First-principles data

Within DFT (PBE), monoclinic Rb₂MoO₄ (+2.25% uniaxial strain along [100]) is found to have a volume per atom of 21.9 Å³/atom. As measured, unstrained Rb2MoO4 (C2/m) has a volume of 20.24 Å³/atom (diffraction).
Within GFN1-xTB (tight binding), In3GaN4 (Cm) (+2.4% biaxial strain in the (001) plane) is found to have a volume per atom of 16.5 Å³/atom.